First-principles data

rhombohedral RbCd4As3 [R-3m, rhombohedral], +1% equibiaxial strain in (0001) | PET-OMat-S (machine-learned potential) | average volume per atom 28.8 A^3/atom [experiment: unstrained RbCd4As3 (R-3m): volume = 26.70 Å³/atom (200 K, diffraction)]
Ta7NbC2N2 [Pm], -2.4% biaxial strain in the (010) plane | MACE-MPA-0 (machine-learned potential) | average volume per atom 13.2 A^3/atom
beta-AlNi | PET-OMAD-S (machine-learned potential) | average volume per atom 11.7 A^3/atom [experiment: volume = 11.96 Å³/atom (diffraction)]
L10 FePt, +0.5% equibiaxial strain in (001) | PBE | average volume per atom 14.1 A^3/atom [experiment: unstrained FePt (P4/mmm): volume = 13.80 Å³/atom (diffraction)]